Computed values

## BaGe2As2 [P42mc]
DFT (r2SCAN) results
volume: 26.9 Å³ per atom
lab value: volume 26.26 Å³/atom (diffraction)

## Cl6 Cu1 Ta1 [#148]
DFT (r2SCAN) results
theoretical least direct gap: 1.17 eV

## Cu2IrO3 [C2/m]
DFT (r2SCAN) results
magnetic moment: 0.17 μB per atom

## Re1 Sb2 Sc6 [#189]
PBE, from the Fermi surface results
mean plasma frequency: 1.64 eV